Simulation summary

formula	space group	system	functional	remark	result	experiment
C4MoTi4(001) slab	I4/m	slab thickness = 6.5 Å	r2SCAN+SOC	-	specific surface energy 1.81 J/m^2	-
MgZn4S4Se	Imm2	(100) surface, 7.7 Å film	PBEsol	-	E_vac − E_VBM 5.92 eV	-
Ag6Cu3Al2In	C2/m	-	r2SCAN+D3(BJ)-ATM	doubtful: it includes the strain energy of another functional's geometry	formation energy from the elements 0.02 eV atom⁻¹	-
Br6CaSn2	C2/m	isolated sheet, 2 layers thick	rVV10	-	electron affinity χ 4.20 eV	-
Fe2MnNi5Pt2	P4/mmm	Au-for-Ni substitution (AuNi) (next to 4 Fe, 4 Ni and 4 Pt), 20% Au doping	r²SCAN	-	near-Fermi-level density of states (DOS, window half-width ≈ 0.4 eV) 0.868 states/eV per atom; spin polarization near the Fermi level -51.99 %; total spin moment per cell 13.34 μB; highest spin moment of any atom 3.780 μB	-
GeNi5(010) slab	Cmmm	slab thickness = 10.4 Å	HSE06	doubtful: it includes the strain energy of another functional's geometry	specific surface energy 2.01 J/m^2	-
RhCu5Al6	Cmmm	-	r²SCAN	-	near-Fermi-level density of states (DOS, window half-width ≈ 0.4 eV) 0.174 states/eV per atom	-
BaBrCaSb	R-3m	neutral Ca monovacancy (VCa), 32-atom cell, μi = μi(pure element)	r2SCAN+D3(BJ)-ATM	doubtful: it includes the strain energy of another functional's geometry	defect formation enthalpy ΔHf 4.36 eV	-
Al2AsB2P3	P3m1	-	HSE06	-	calculated lowest direct bandgap 0.995 eV	-
Fe3MnSi8	P4/mmm	-	LDA	-	near-Fermi-level density of states (DOS, window half-width ≈ 0.4 eV) 0.466 states/eV per atom; highest spin moment of any atom 0.000 μB; spin polarization near the Fermi level -2.47 %	-
Pt2Sn	I4/mmm	Pd-for-Pt substitution (PdPt), on 1 of 16 sublattice sites	HSE06	-	near-Fermi-level density of states (DOS, window half-width ≈ 0.4 eV) 0.292 states/eV per atom	-
C3Hf2V(10-10) slab	P-3m1	slab thickness = 5.5 Å	PBEsol	-	specific surface energy 3.32 J/m^2	-
RuNi3Al4	Cmmm	Au substituting for Ru, 1 in 4	AM05	doubtful: it includes the strain energy of another functional's geometry	ΔE_sub 0.98 eV	-
Ag4Al3GaTe8	P1	-	PBEsol	-	directionally averaged hole effective mass (harmonic mean) 0.620 m0; mixing energy relative to AgGaTe2 and AgAlTe2 in the P21/c structure 0.628 meV atom⁻¹	-
Ta3W3SiGe2	P-6	-	PET-OMat-S (machine-learned potential)	-	volume per atom 16.0 Å³/atom	-
AgInSeTe(11-20) slab	R3m	slab thickness = 6.7 Å	HSE06	-	electron affinity χ 4.50 eV	-
Fe9O10	P-1	neutral O monovacancy (VO) (site 4 of 5), 38-atom supercell, Fe-rich conditions	HSE06	not the ground state; doubtful: it includes the strain energy of another functional's geometry	defect formation enthalpy ΔHf 0.63 eV	-
MgS2Zn	I-42d	-	HISS	-	calculated energy band gap 4.49 eV	-
K6O2Se	P-31m	(11-20) surface, 3.4 Å film	PBEsol	-	E_vac − E_VBM 2.47 eV	-
Mg4ScZn5	P4/mmm	neutral Zn on the Sc site (ZnSc), 40 atoms per supercell	HSE06	-	near-Fermi-level density of states (DOS, window half-width ≈ 0.4 eV) 0.307 states/eV per atom	-
CHf6N6V	I4/mmm	-	rVV10+U	-	near-Fermi-level density of states (DOS, window half-width ≈ 0.4 eV) 0.368 states/eV per atom	-
chalcopyrite MgSiAs2	I-42d	-	PBEsol	-	calculated max. energy gap near EF 1.057 eV; calculated E_LUMO − E_HOMO 1.057 eV	optical gap = 1.83 eV (at an unstated temperature)
CdHgMg2Se4	P3m1	-	HSEsol	-	calculated lowest direct bandgap 1.291 eV	-
geikielite (MgTiO3)	R-3	Na substituting for Ti, 1 in 8	AM05	-	total spin moment per cell 3 μB; highest spin moment of any atom 0.515 μB	-
CdO3Sr2	P-3m1	-	r2SCAN+D4	-	volume per atom 15.5 Å³/atom	-
Al3RhRu2	P4/mmm	neutral Ru monovacancy (VRu), 24 atoms per supercell	r²SCAN	-	mean radial shift ⟨Δr⟩ of the defect's first neighbours (negative if inward) -0.004 angstrom; maximum host-atom displacement 0.032 angstrom	-
Sn2PbP2Se6	P-3	-	PBE0	doubtful: it includes the strain energy of another functional's geometry	mixing energy relative to Sn3P2Se6 and Pb3P2Se6 in the P-3 structure 2.377 meV atom⁻¹	-
Ag2CdSe4Sn	I-42m	-	HSE06	-	calculated max. energy gap near EF 0.847 eV; calculated E_LUMO − E_HOMO 0.847 eV	-
In5NAs3Sb	R3m	-	HSE06	doubtful: it includes the strain energy of another functional's geometry	formation energy from the elements -0.07 eV atom⁻¹	-
Hf4S3Se3Te2	P3m1	neutral Hf vacancy (site 3 of 4), 36-atom cell, from the pure elements	rev-vdW-DF2	-	defect formation enthalpy ΔHf 4.30 eV	-
CoHf2Ni6(001) slab	C2/m	slab thickness = 17.8 Å	PBEsol	-	workfunction 5.00 eV	-
O8Si2TiZr	Cm	Nb-for-Ti substitution (NbTi), on 1 of 4 sublattice sites	r2SCAN+D3(BJ)-ATM	-	ΔE_sub 1.96 eV	-